VASP (PBE, half hole) predicts that the dimer-reconstructed HS–Si(O)–O–Si–NH2 surface (strain: +0.5%) has a Si(2p) core-electron binding energy shift at the right atom of 1.26 eV.
r2SCAN+rVV10 predicts that the (0001) facet of Au3ScO6 (gold scandium oxide) (P-3m1) has an E_vac − E_VBM of 7.10 eV.
r2SCAN gives the (001) surface of ThPt3Ge (P4mm) an adsorption energy of intact CH4 (r²SCAN) of -0.19 eV and an EFS(CH4 dissociation, adjacent fragments, r²SCAN) of 0.29 eV.
r2SCAN predicts that La2O2Te (I4/mmm) has a G-modulus of 36 GPa and a Young's modulus E of 92 GPa.
r2SCAN gives Ru: the Ru(0001) surface with 1 C, 2 N and 2 H added, structure 06a452 an energy relative to the starting structure of -0.33 eV.
r2SCAN predicts that the (103) surface of BaMg2Pb2 (I4/mmm) has a specific surface energy of 0.44 J/m².
r2SCAN+rVV10 gives Ba3PN (10-10) (P63/mmc) a specific surface energy of 0.52 J/m².
VASP (PBEsol with hybrid band edges) predicts that zinc-doped InAs containing 47 mol% GaAs, with a dopant concentration of 10^18.5 cm⁻³, after growth in 10^−1 bar of hydrogen at 600 °C and anion share 0.6 followed by annealing at 400 °C has a common logarithm of the number of holes per cubic centimeter of 18.50, an acceptor ionisation energy of 0.0190 eV, a log10 of the compensating charge concentration in cm⁻³ of 15.01 and a chemical-potential supersaturation of -0.372 eV.
PBE gives Ni3TiS5 (nickel titanium sulfide) (P3m1) a magnetization M of 0.00 μB/atom.
r2SCAN predicts that Th2N2SeBr (Cmce) has a volume per atom of 21.0 Å³/atom.
PBE gives the (100) facet of La3Bi intermetallic (Pm-3m) a specific surface energy of 0.71 J/m².
VASP (PBE) predicts that Au/Pd(100) (ε = −2%, T = 400 K, F = 0.2 ML/s) has an activation energy for terrace diffusion of 0.552 eV, a step-descent barrier of 0.488 eV, a common logarithm of the number of islands per square centimeter of 12.01, a seed-layer fraction not covered at 1 monolayers of 1.11 % and a share of atoms swapped into the seed layer of 0.1 %.
r2SCAN gives LaIr3B2 (lanthanum iridium boride) (P6/mmm) a ρ_calc of 14.68 g/cm3, a formation energy with respect to competing phases of 41 meV/atom, a cohesive energy per atom of 6.97 eV per atom and a Fermi-level density of states of 0.33 per eV per atom.
r2SCAN gives SrMg2N2 (strontium magnesium nitride) (P-3m1) a volume per atom of 14.3 Å³/atom.
HSE06 defect energies in mass action predicts that a 4H-SiC crystal grown at 1500 °C (anion share 1) with Al incorporated at 10^18.34 cm⁻³ (remark: in holes, at the solubility limit) has a log10 of the maximum achievable doping in cm⁻³ of 18.08.
r2SCAN gives BaSrScAlPo5 (Cmc21) a ΔHf of -1.22 eV per atom.
a hybrid's calculation of manganese's light (HSE06 ΔSCF on r2SCAN+U's structure, scaled to measurement) gives RbInW2O8 (rubidium indium tungsten oxide) (P-3m1) a spectral position of the Mn(IV) ²E line of 1.72 eV.
DD-r2SCANH predicts that α-LiAlO2 (R-3m) has a calculated band gap Eg of 10.75 eV.
r2SCAN gives PaON (P4/nmm) a calculated band gap Eg of 1.20 eV.
r2SCAN+rVV10 predicts that ScF3 (Pm-3m) has a magnetization M of 0.00 μB/atom.
r2SCAN+rVV10 predicts that the (101) facet of Zr2HgH2 (zirconium mercury hydride) (I4/mmm) has a specific surface energy of 1.86 J/m².
the study of a defect (r2SCAN+rVV10, against HSE06's band edges) predicts that a substitutional selenium impurity at the bromine site (Se_Br) in CuZnBr3 (copper zinc bromide) (C222) has a defect formation enthalpy at mid-gap EF under the growth conditions most favourable to the defect of 0.57 eV, a peak position of the acceptor luminescence band of 1.23 eV and a classical energy barrier to non-radiative capture at the defect of 1.34 eV.
r2SCAN+rVV10 gives the (120) surface of Ba3SiO (Pnma) (remark: perhaps lowered by a distortion) a specific surface energy of 0.67 J/m².
VASP (HSE06 on PBE+U geometries) predicts that the Mg dopant in Al14Ga22N36 has a defect level above the VBM of 0.4842 eV, a hole capture barrier ΔEb of 0.0126 eV, a common logarithm of the hole capture coefficient Ch of -4.82 cm³/s and a temperature of the DLTS peak maximum of 198 K.
VASP (PBEsol with hybrid band edges) predicts that 10^19.45 cm⁻³ Ga-doped silicon grown at a temperature of 1200 °C (remark: in holes, at the solubility limit) has a log10 of the maximum achievable doping in cm⁻³ of 20.04.
r2SCAN+rVV10 gives the (001) facet of Ba2LaRh3Si3 (barium lanthanum rhodium silicide) (Pmmn) a specific surface energy of 0.37 J/m².
PBE predicts that Cs4LiSiO4 (110) (I-4) has a specific surface energy of 0.03 J/m².
HSE (33% exact exchange) with Kumagai-Oba correction predicts that GaSb grown at 700 °C (anion share 1) with Zn at a doping level of 10^20.25 cm⁻³ has an acceptor ionisation energy of 0.0106 eV.
r2SCAN gives Heusler Ru2TiSi (311) a specific surface energy of 3.14 J/m².
r2SCAN+D4 predicts that Zn3SbI3 (Amm2) has a volume per atom of 33.5 Å³/atom.
PBE gives MgPtBi intermetallic (F-43m) a ρ_calc of 10.22 g/cm3, a formation energy with respect to competing phases of 23 meV/atom, a cohesive energy per atom of 3.73 eV per atom and a Fermi-level density of states of 0.39 per eV per atom.
an optimally tuned hybrid with spin-orbit coupling predicts that Cs2InAlO4 (I-4) has a calculated band gap Eg of 5.66 eV.